{"formula": "Zn2HfSnO6", "sg": "R3", "case": "neutral Hf vacancy, 40-atom cell", "xc": "DFT (PBE)", "net spin moment of the cell [μB]": 4, "largest spin moment on one atom [μB]": 0.388}
{"formula": "zinc-blende BP", "sg": "F-43m", "experimental value": "electronic permittivity = 7.8 (300 K), refractive index = 3.1 (at 589 nm)", "xc": "DFT (PBEsol)", "remark": "doubtful", "mean electronic relative permittivity": 9.336, "long-wavelength refractive index (mean over directions)": 3.055}
{"formula": "ThRhAl", "sg": "P-62m", "xc": "r2SCAN meta-GGA", "formation energy [eV/atom]": -0.95}
{"formula": "Sc2In2GaN5", "sg": "R3m", "xc": "optB88-vdW", "computed widest gap near the Fermi level [eV]": 1.019, "computed gap between filled and empty levels [eV]": 1.019}
{"formula": "AlCl3", "sg": "C2/m", "case": "ultrathin sheet, 1-layer", "xc": "PBE+D3(BJ)", "cleavage energy [J/m2]": 0.18}
{"formula": "Ga3B4As7", "sg": "Cm", "xc": "HSE06@PBE", "computed widest gap near the Fermi level [eV]": 0.999}
{"formula": "Cu2InAlO4", "sg": "P-3m1", "case": "(10-10) surface, 10.8 Å film", "xc": "DFT (PBE)", "surface energy [J/m2]": 0.39}
{"formula": "CdPtF6", "sg": "R-3", "case": "neutral Cd vacancy, 32-atom cell", "xc": "DFT (PBEsol)", "net spin moment of the cell [μB]": 2, "largest spin moment on one atom [μB]": 0.226}
{"formula": "ordered W0.5Mo0.5SSe", "sg": "P-6m2", "case": "Nb(Mo), 1 of 4 replaced", "experimental value": "W0.5Mo0.5SSe (alloy, P63/mmc): optical gap = 1.74 eV (nanostructure, UV-Vis absorbance)", "xc": "optB88-vdW", "computed widest gap near the Fermi level [eV]": 0.610, "computed gap between filled and empty levels [eV]": 0.000}
{"formula": "ordered Al0.3In0.5Ga0.2As", "sg": "Pm", "xc": "PET-MAD-S 1.6+D3(BJ) (machine-learned potential)", "volume [Å³/atom]": 25.2}
{"formula": "ordered Si0.5Ge0.5", "sg": "P-3m1", "case": "Cu(i)^×, 36 atoms per supercell", "xc": "DFT (PBE)", "computed gap between filled and empty levels [eV]": 0.000}
{"formula": "AgInW2O8", "sg": "P2/c", "experimental value": "volume = 12.95 Å³/atom (diffraction)", "xc": "r2SCAN meta-GGA", "volume [Å³/atom]": 12.6}
{"formula": "ordered Mg0.125Hg0.375Zn0.5S", "sg": "R3m", "xc": "HSE06@PBE", "computed band gap [eV]": 1.81}
{"formula": "2H-GaSb(11-20) surface", "case": "8.6 Å thick layer", "experimental value": "GaSb (zinc blende, F-43m): electron affinity = 4.06 eV", "xc": "DFT-LDA", "electron affinity [eV]": 4.12}
{"formula": "AgCuF4(001) surface", "sg": "P2_1/c", "case": "5.7 Å thick layer", "xc": "PET-MAD-S 1.6 (machine-learned potential)", "surface energy [J/m2]": 0.23}
{"formula": "Ta3WN4", "sg": "Imm2", "xc": "DFT (PBEsol)", "density of states within about 0.2 eV of the Fermi level [states/eV per atom]": 0.287}
{"formula": "Al2Cu(100) surface", "sg": "C2/m", "case": "8.0 Å thick layer", "xc": "DFT-LDA", "density of states within about 0.2 eV of the Fermi level [states/eV per atom]": 0.393}
{"formula": "B1 ScN", "experimental value": "band gap = 0.9 eV", "xc": "BLYP", "remark": "doubtful: so small a gap may close between the k-points", "computed band gap [eV]": 0.07}
{"formula": "Ta6Ni16Si7", "sg": "Fm-3m", "case": "Bi(Si) (site 1 of 2), 1 of 7 replaced", "xc": "DFT (PBE)", "remark": "doubtful: it includes the strain energy of another functional's geometry", "substitution energy [eV]": 5.21}
{"formula": "LiSc2Pt", "sg": "Fm-3m", "xc": "SCAN", "density of states within about 0.4 eV of the Fermi level [states/eV per atom]": 0.623}
{"formula": "Y2SSe2", "sg": "P-6m2", "case": "As(S), -1% biaxial strain in the (0001) plane (indexed on the ordered cell), 1 in 7", "xc": "DFT (PBEsol)", "lattice constant a [Å]": 4.281, "lattice constant c [Å]": 8.933, "mean distance from the doped site to its 3 nearest neighbours [Å]": 2.610, "change in volume per atom [%]": -0.219}
{"formula": "CaTi4P6O24", "sg": "R-3", "case": "neutral Ti interstitial, 35-atom cell", "xc": "DFT (PBE)", "net spin moment of the cell [μB]": 4, "largest spin moment on one atom [μB]": 1.318}
{"formula": "Ga3SbAs2", "sg": "P3m1", "case": "V(As)^× (site 1 of 4), 48-atom supercell, referenced to the pure elements", "xc": "DFT-LDA", "remark": "doubtful: it includes the strain energy of another functional's geometry", "formation energy [eV]": 2.92}
{"formula": "Hf3CN2(001) surface", "sg": "I4/mmm", "case": "20.7 Å thick layer", "xc": "DFT (PBE)", "surface energy [J/m2]": 1.25}
{"formula": "cubic BAs(110) surface", "sg": "F-43m", "case": "10.1 Å thick layer", "experimental value": "BAs (cubic, F-43m): band gap = 2.1 eV (single crystal, (110) face, approximate, interior of cleaved surface, p-type, possible tip-induced band bending, scanning tunnelling spectroscopy)", "xc": "PBE0@PBE", "computed band gap [eV]": 1.79}
{"formula": "YSc4N5(100) surface", "sg": "C2/m", "case": "9.3 Å thick layer", "xc": "DFT (PBEsol)", "electron affinity [eV]": 3.20}
{"formula": "NbN", "case": "slab cut parallel to the (11-20) plane, thickness of about 9 Å, with substitution of the outermost Nb by Ta", "xc": "DFT (PBE)", "work function [eV]": 4.48}
{"formula": "ordered Sc0.8In0.2N", "sg": "C2/m", "case": "O(N) (next to 6 Sc), 1 of 15 replaced", "xc": "DFT (PBEsol)", "lattice constant a [Å]": 10.53, "lattice constant b [Å]": 3.189, "lattice constant c [Å]": 7.790, "mean distance from the doped site to its 6 nearest neighbours [Å]": 2.286, "change in volume per atom [%]": -0.244}
{"formula": "LaY3Se4", "sg": "Pm-3m", "case": "Sr(La), 1 of 4 replaced", "xc": "PET-OMat-S (machine-learned potential)", "substitution energy [eV]": 0.10}
{"formula": "TaVMoO8", "case": "ultrathin sheet", "xc": "DFT (PBE)", "remark": "doubtful", "electron affinity [eV]": 7.40}
{"formula": "ordered SnS1.75Se0.25", "sg": "Pm", "case": "As(S) (site 7 of 7), 1 of 14 replaced", "xc": "HSE06 hybrid DFT", "computed gap between filled and empty levels [eV]": 0.000, "largest spin moment on one atom [μB]": 0.283}
{"formula": "zinc-blende CdTe", "sg": "F-43m", "experimental value": "a = 6.47 Å (zincblende, 300 K), density = 5.849 g/cm³", "xc": "DFT (PBE)", "lattice constant a [Å]": 6.618, "density [g/cm³]": 5.500, "mean distance to the nearest neighbour [Å]": 2.866, "mean distance from Te to its 4 nearest neighbours [Å]": 2.866}